Calculated properties

Crystal, Space group, System, Theory, Remark, Computed lowest direct bandgap [eV], observed
trigonal Al₃AsSb₂, No. 156, uniaxial strain ∥ [0001]: -1.5%, GW (G0W0 from LDA), -, 0.773, -
wurtzite TeZn, No. 186, P = 4.5 GPa, HSE06@PBE, -, 2.499, "TeZn (P63mc): band gap 2.3 eV (nanostructure, micro-photoluminescence of single nanowires at room temperature)"
antifluorite Be₂C, -, uniaxial strain ∥ [111]: +0.8%, DFT-PBEsol, -, 3.973, -
antifluorite Rb2Te, Fm-3m, -, GW (G0W0 from LDA), -, 3.398, -
wurtzite GaN, No. 186, -, RPBE, -, 1.612, "band gap 3.44 eV (wurtzite, 300 K)"
tetragonal Al₂AsInP₂, No. 119, in the GaAl₂P₂As lattice, HSE06@PBE, -, 2.419, -
CaMg2As2, P-3m1, at 1 GPa, HSE06@PBE, -, 2.498, -
w-BN, No. 186, biaxially strained by +0.8% in the (112̄0) plane, PBE+D2, -, 8.256, "BN (hexagonal (h-BN), P63/mmc): smallest direct gap 6.45 eV (film, doped, 300 K, photocurrent excitation spectroscopy)"
zinc-blende CdTe, F-43m, +1.5% uniaxial strain along [001], DFT-PBEsol, -, 0.589, unstrained CdTe (F-43m): band gap 1.44 eV (298 K)
rhombohedral AsB₂Sb, No. 160, uniaxial strain ∥ [0001]: +1.5%, RPBE, -, 1.222, -
tetragonal C₂SiTi, No. 115, -2.4% biaxial (110) strain at constant perpendicular cell length, HSEsol, "doubtful: the step to a band edge, which was taken from another method's bands, may not hold here", 1.514, -
ZB AsGa, -, P = 3 GPa, WC, -, 0.649, "AsGa (zincblende, F-43m) at ambient pressure: band gap 1.43 eV"
calcite-type BGaO₃, -, -, DFT-PBE, -, 3.617, -
cubic AuCs, No. 221, +2.4% biaxial (110) strain at constant perpendicular cell length, RPBE+D3, -, 2.178, -
tetragonal Al₂As₂InN, No. 119, biaxially strained by +1% in the (001) plane, DFT-HSE06, -, 0.477, -
LiAlSi, F-43m, -1% biaxial strain in the (110) plane, DFT-HSE06, -, 2.193, -
B1 BaTe, -, biaxially strained by +2% in the (110) plane, WC, -, 1.767, -
tetragonal KLiTe, No. 129, -, DFT-r2SCAN, -, 3.096, -
zinc-blende CdSe, F-43m, "+1% biaxial strain in the (001) plane, other dimensions held", HSEsol, -, 1.372, "unstrained CdSe (zincblende, F-43m): band gap 1.7 eV (300 K)"
argutite (GeO₂), -, +3% biaxial (001) strain at constant perpendicular cell length, DFT (LDA), -, 1.046, "unstrained GeO2 (rutile, P42/mnm): band gap 4.6 eV (single crystal, spectroscopic ellipsometry)"
HfSiC2, P3m1, -, DFT-PBEsol, -, 1.317, -
rhombohedral BInPSb, No. 160, -, PBE+rVV10L, -, 0.550, -
cubic HfPtSi, No. 216, +1.5% biaxial (111) strain at constant perpendicular cell length, PBE0@PBE, -, 3.317, -
B2 BrCs, -, P = 4 GPa, GW (G0W0 from PBE), -, 6.499, BrCs (Pm-3m) at ambient pressure: band gap 7.3 eV